First-principles data

Cd₃Be₂Se₄Te (Imm2) / HISS+SOC / calculated lowest direct band-gap energy E_dir 1.881 eV
CoPd2Ni2 (I4mm) / GGA-PBEsol / density of states N(E) averaged over approximately EF ± 0.2 eV 1.348 states/eV per atom / spin polarization ratio near the Fermi energy -71.52 % / maximum local spin moment 1.883 μB
Ba2SrSn2O7 (I4/mmm) / SevenNet-l3i5 (machine-learned potential) / elastic constant C44 55.45 GPa / Voigt-Reuss-Hill Poisson ratio ν_VRH 0.259 / polycrystalline longitudinal sound velocity 5.599 km s⁻¹ / polycrystalline shear wave velocity 3.195 km s⁻¹ / Debye characteristic temperature from elastic data 422.2 K
Mo₂Re₂S₃Te₅ (P3m1), at 1 GPa / r2SCAN+rVV10 / dilatation ΔV/V -2.560 %
MoAl₂ (I4/mmm) / GGA-PBEsol / lowest zone-centre optic mode frequency (negative when imaginary) 246.6 cm^-1
Rb₃KHg₂Pb₂ (Pm) / PET-OMAD-S (machine-learned potential) / formation energy -0.22 eV atom⁻¹
manganese(II) oxide (R-3m) / r²SCAN / net magnetization 0.00 Bohr magnetons per atom
α-oxygen (C2/m), at 1.5 GPa / mBJ / me* 2.63 m_0
chromium(III) selenide (P-31c) / vdW-DF2 / net magnetization 1.20 Bohr magnetons per atom
CdSnMg₂O₄ (Pmm2) / r²SCAN / formation energy -1.79 eV atom⁻¹
POCl₃ (Pmn2₁) / evGW@r2SCAN / E_onset (α = 10 μm⁻¹) 9.829 eV / 589 nm reflectivity 3.910 % / 589 nm refractive index 1.493 / imaginary part of the refractive index at 589 nm 0.000 / 193 nm refractive index 1.577 / imaginary part of the refractive index at 193 nm 0.000
A15 triniobium aluminide (Pm-3n), at 3 GPa / HSE / calculated E_gap 0.00 eV [observed: Nb3Al (Pm-3n) at ambient pressure: band gap 0 eV (a metal, no gap)]